Simulation summary

Compound & Space group & Case & Functional & Volume per atom [A^3/atom] & lab value \\
\hline
AlNaSe$_2$ & I$\bar{4}$2d, No. 122 & - & GGA-PBEsol & 26 & AlNaSe2 (C2/c): volume 24.88 Å³/atom (diffraction) \\
CuNbGe & I4/mmm & - & GGA-PBEsol & 15 & - \\
YGaAl2N4 & Pmm2 & - & r2SCAN+D3(BJ)-ATM & 12 & - \\
AlBaGa$_2$Zn & I$\bar{4}$m2, No. 119 & +2% strain applied along the [001] axis & r2SCAN+SOC & 22 & - \\
CoNb & P2/m, No. 10 & - & HISS & 14 & - \\
MoNi$_3$ & P6$_3$/mmc, No. 194 & - & r²SCAN & 12 & MoNi3 (Pmmn): volume 11.90 Å³/atom (diffraction) \\
GaAl3Sb3As & Pmm2 & - & BEEF-vdW & 29 & - \\
NaO$_4$RbSe & I$\bar{4}$, No. 82 & - & SevenNet-0 (machine-learned potential) & 23 & - \\
Fe$_2$OTe$_3$Zn$_2$ & C222, No. 21 & - & GGA-PBEsol & 21 & - \\
Ga5P4Sb & Cm & - & r²SCAN & 22 & - \\
MgZnSi2N4 & I-4 & - & MS1 & 10 & - \\
Ca$_2$NH (calcium nitride hydride) & P$\bar{3}$m1, No. 164 & - & MACE-MPA-0 (machine-learned potential) & 17 & Ca2NH (Fd-3m): volume 16.28 Å³/atom (293 K, diffraction) \\
Nb & Im-3m & -1.5% uniaxial strain along [001] & PET-MAD-S 1.6 (machine-learned potential) & 18 & unstrained Nb (Im-3m): volume 17.98 Å³/atom (diffraction) \\
InGa4Sb5 & R3m & - & HSE & 30 & - \\
LaOsSi$_3$ & I4mm, No. 107 & (001) in-plane biaxial strain of -2% & PET-OMat-S (machine-learned potential) & 18 & - \\
CaRhSi$_3$ & I4mm, No. 107 & - & BEEF-vdW & 17 & - \\
TaO (tantalum monoxide) & P4/nmm, No. 129 & - & HSE & 11 & TaO (Fm-3m): volume 10.50 Å³/atom (diffraction) \\
Nb2CoPd3 & C2 & - & GGA-PBEsol & 15 & - \\
LaYO$_3$ (lanthanum yttrium oxide) & Imma, No. 74 & - & HSE & 15 & - \\
As$_3$Ga$_5$In$_2$P$_4$ & Cm, No. 8 & - & HSEsol & 22 & - \\
Ca$_3$Nb$_2$O$_8$ & R$\bar{3}$m, No. 166 & - & MACE-MPA-0 (machine-learned potential) & 15 & - \\
TiV5 & P-3m1 & - & HSE & 14 & - \\
Cd$_3$S$_2$Te$_2$Zn & Pmm2, No. 25 & - & OFR2 & 28 & - \\
Ca3SiF2 & Cmcm & - & HSE & 22 & - \\
Au$_4$SbSn & P4mm, No. 99 & - & r²SCAN & 21 & - \\
RuPt & P4/mmm & - & r²SCAN & 14 & - \\
ordered Sn$_{2.5}$Si$_{1.5}$C & R3m, No. 160 & - & PET-MAD-S 1.6 (machine-learned potential) & 20 & - \\
CGe$_9$ & R3m, No. 160 & +0.8% strain applied along the [0001] axis & r²SCAN & 21 & - \\
AuBiSr & P6$_3$/mmc, No. 194 & - & GGA-PBEsol & 29 & volume 28.80 Å³/atom (diffraction) \\
C$_4$HfMo$_2$Nb & Cmmm, No. 65 & - & TM & 11 & - \\
AsBi$_3$Ge$_2$Hg$_2$ & C2, No. 5 & - & r2SCAN+rVV10 & 31 & - \\
NbSn3S8 & P-3m1 & at 0.5 GPa & r2SCAN+D3(BJ) & 22 & - \\